Ge2ZrTiO6 (I4mm)
functional: SevenNet-l3i5 (machine-learned potential)
remark: without LO-TO splitting
highest Γ-point phonon frequency: 847 cm⁻¹

ordered Ga0.75Al0.25N (P3m1), +3% biaxial strain parallel to (0001)
functional: PET-MAD-S 1.6 (machine-learned potential)
remark: without LO-TO splitting
highest Γ-point phonon frequency: 749 cm⁻¹

B4N3P (Amm2)
functional: GFN1-xTB (tight binding)
remark: without LO-TO splitting
highest Γ-point phonon frequency: 1067 cm⁻¹

wurtzite ZnSe (P63mc), +2% biaxial strain in the (0001) plane
functional: PET-MAD-S 1.6 (machine-learned potential)
remark: without LO-TO splitting
highest Γ-point phonon frequency: 207 cm⁻¹
experiment: unstrained ZnSe (zinc blende, F-43m): highest zone-centre phonon = 205 cm⁻¹ (powder, 300 K, Raman scattering)

hcp Rh (P63/mmc), +2.4% axial strain along [11-20] at fixed cross-section
functional: MEAM (force field)
remark: without LO-TO splitting
highest Γ-point phonon frequency: 311 cm⁻¹

ordered InGa0.5Al0.5O3 (P-6m2), -0.8% [0001] uniaxial strain
functional: GGA-PBE
remark: without LO-TO splitting
highest Γ-point phonon frequency: 708 cm⁻¹

ordered GaTe0.25Se0.5S0.25 (P3m1)
functional: DFT-LDA
remark: without LO-TO splitting
highest Γ-point phonon frequency: 317 cm⁻¹

NbFe3 (Fm-3m)
functional: r²SCAN
remark: without LO-TO splitting
highest Γ-point phonon frequency: 265 cm⁻¹

Cs2LiLaBr6 (Fm-3m), on the lattice of Cs2LiLaCl6
functional: SevenNet-0 (machine-learned potential)
remark: without LO-TO splitting
highest Γ-point phonon frequency: 279 cm⁻¹

ordered Zr0.25Ti0.75Si0.5Ge0.5 (Pm)
functional: PET-OMat-S (machine-learned potential)
remark: without LO-TO splitting
highest Γ-point phonon frequency: 380 cm⁻¹

Ni3Sn2Bi2 (C2/m)
functional: PET-OMat-S (machine-learned potential)
remark: without LO-TO splitting
highest Γ-point phonon frequency: 194 cm⁻¹

ordered AlP0.25As0.75 (Cm)
functional: GGA-PBEsol
remark: without LO-TO splitting
highest Γ-point phonon frequency: 404 cm⁻¹

YSc2InN4 (I-4m2)
functional: optB88-vdW
remark: without LO-TO splitting
highest Γ-point phonon frequency: 500 cm⁻¹

In2GaP3 (P3m1)
functional: GFN1-xTB (tight binding)
remark: without LO-TO splitting
highest Γ-point phonon frequency: 356 cm⁻¹

ordered AlTe0.5Se0.5 (R3m)
functional: PET-MAD-S 1.6+D3(BJ) (machine-learned potential)
remark: without LO-TO splitting
highest Γ-point phonon frequency: 439 cm⁻¹

In4Ga2P5As (Pm)
functional: PET-OMAD-S (machine-learned potential)
remark: without LO-TO splitting
highest Γ-point phonon frequency: 348 cm⁻¹

AgSn (P63/mmc)
functional: GGA-PBEsol
remark: without LO-TO splitting
highest Γ-point phonon frequency: 192 cm⁻¹

ZrW2Mo (P2/m)
functional: PET-OMat-S (machine-learned potential)
remark: without LO-TO splitting
highest Γ-point phonon frequency: 251 cm⁻¹

Sc3BSn (Pm-3m), lattice parameters set to Sc3BPb values
functional: BLYP
remark: without LO-TO splitting
highest Γ-point phonon frequency: 442 cm⁻¹

BaHfMoO6 (F-43m)
functional: GGA-PBE
remark: without LO-TO splitting
highest Γ-point phonon frequency: 852 cm⁻¹

YSc5N6 (P2/m)
functional: PET-OMAD-S (machine-learned potential)
remark: without LO-TO splitting
highest Γ-point phonon frequency: 657 cm⁻¹

MnSe (P63/mmc)
functional: GGA-PBEsol
remark: without LO-TO splitting
highest Γ-point phonon frequency: 194 cm⁻¹

ordered AlP0.5As0.5 (R3m), pressurized to 3 GPa
functional: GGA-PBEsol
remark: without LO-TO splitting
highest Γ-point phonon frequency: 435 cm⁻¹

TiV2NbO8 (Pm)
functional: PET-OMat-S (machine-learned potential)
remark: without LO-TO splitting
highest Γ-point phonon frequency: 898 cm⁻¹

beta′-AgZn (Pm-3m)
functional: GGA-PBE
remark: without LO-TO splitting
highest Γ-point phonon frequency: 145 cm⁻¹

K2Na2OCl2 (I4/mmm)
functional: GGA-PBEsol
remark: without LO-TO splitting
highest Γ-point phonon frequency: 419 cm⁻¹

cubic SrTiO3 (Pm-3m), at 20 GPa
functional: GGA-PBEsol
remark: without LO-TO splitting
highest Γ-point phonon frequency: 650 cm⁻¹
experiment: SrTiO3 (cubic perovskite, Pm-3m) at ambient pressure: highest zone-centre phonon = 546.1 cm⁻¹ (single crystal, 300 K, FTIR reflectivity)

CaZrCo5Ni5 (Cmm2)
functional: MACE-MPA-0 (machine-learned potential)
remark: without LO-TO splitting
highest Γ-point phonon frequency: 315 cm⁻¹

Ta2WGeSi4 (Pmm2)
functional: MACE-MPA-0 (machine-learned potential)
remark: without LO-TO splitting
highest Γ-point phonon frequency: 244 cm⁻¹

ordered Ga0.75Al0.25 (I4/mmm), pressurized to 16 GPa
functional: DFT-LDA
remark: without LO-TO splitting
highest Γ-point phonon frequency: 279 cm⁻¹

CSnO4 (P21)
functional: GGA-PBE
remark: without LO-TO splitting
highest Γ-point phonon frequency: 1136 cm⁻¹

Na2CO3 (C2/m), +1% [001] uniaxial strain
functional: GGA-PBEsol
remark: without LO-TO splitting
highest Γ-point phonon frequency: 1438 cm⁻¹
experiment: Na2CO3 (C2/m): highest zone-centre phonon = 1425 cm⁻¹ (film, 80 K, infrared absorption)